Computed values

## HfPt3Se4Te4 [P3m1]
HSE06 results
theoretical E_g: 0.17 eV

## Zn2CdS3 [Cmc21]
rSCAN results
theoretical E_g: 2.13 eV

## Zn2PBr [R3m], 2D sheet, 3 layers
r2SCAN results
remark: doubtful: the gap is so narrow that the bands may be crossed or inverted
theoretical E_g: 0.12 eV

## SnHf2O6 [C222]
PBE0@PBE results
theoretical E_g: 6.16 eV

## GeSiO4 [P21/c], (010) surface, 6.5 Å film
HSE06@PBE results
theoretical E_g: 4.88 eV

## ScIn3N4 [P-43m]
PBE results
theoretical E_g: 1.03 eV

## SnF2 [Fm-3m], (111) slab, 10.0 Å film
HSE06@PBE results
theoretical E_g: 4.14 eV

## CdI2-type SnSe2, 2D sheet, 2 layers
PBEsol+D3(BJ) results
theoretical E_g: 0.67 eV
measured: bulk SnSe2 (P-3m1): band gap = 1.0 eV

## HfC [P63/mmc], (0001) slab, 9.3 Å film
PBE results
theoretical E_g: 0.46 eV

## Ru2CoNi3Al6 [Cmmm]
r²SCAN+rVV10 results
theoretical E_g: 0.00 eV

## defect chalcopyrite ZnIn2Te4
WC results
theoretical E_g: 0.74 eV
measured: band gap = 1.4 eV (roughly, a direct gap, at an unstated temperature, by optical absorption)

## MgFeF4 [Cmmm], (100) slab, 6.7 Å film
HSEsol results
theoretical E_g: 3.59 eV

## LiBeAs [P4/nmm], (100) slab, 9.4 Å film
HSE06@PBE results
theoretical E_g: 1.70 eV

## zinc-blende Si0.5Ge0.5
rev-vdW-DF2 results
theoretical E_g: 0.57 eV
measured: Si0.5Ge0.5 (alloy, amorphous): optical gap = 1.43 eV (film, hydrogenated a-Si,Ge:H, about 50 at.% Ge, magnetron sputtered, Tauc plot)

## Al5SbP2As2 [P1]
BLYP+D3(BJ) results
theoretical E_g: 1.51 eV

## W3S4Se2 [Cm], 2D sheet, 2 layers
HSE06@PBE results
theoretical E_g: 1.65 eV

## PbCl2-type ThS2 [Pnma], (001) surface, 4.3 Å film
HSE03 results
theoretical E_g: 3.87 eV

## YN, (001) surface slab, about 15 Å thick, with La for the outermost Y
LDA results
remark: doubtful: the gap is so narrow that the bands may be crossed or inverted
theoretical E_g: 0.08 eV

## C [R-3], (10-11) slab, 10.2 Å film, hydrogen-capped
r2SCAN results
theoretical E_g: 3.48 eV
measured: bulk C (diamond, Fd-3m): band gap = 5.5 eV

## ordered Mg0.5Zn0.5O, (001) surface slab, about 9 Å thick ({100} on the underlying cubic axes), with Cu for the outermost Zn
vdW-DF2 results
theoretical E_g: 0.00 eV

## ordered ZnSe0.5S0.5 [P2]
HSEsol results
theoretical E_g: 2.19 eV

## Ge2S2TeSe, 2D sheet
HSE06 results
theoretical E_g: 0.00 eV

## Cd2P2O7 [C2/m]
PBE0 results
theoretical E_g: 5.41 eV

## GaAl4P5 [I-4], (100) surface, 4.4 Å film
HSE06@PBE results
theoretical E_g: 1.32 eV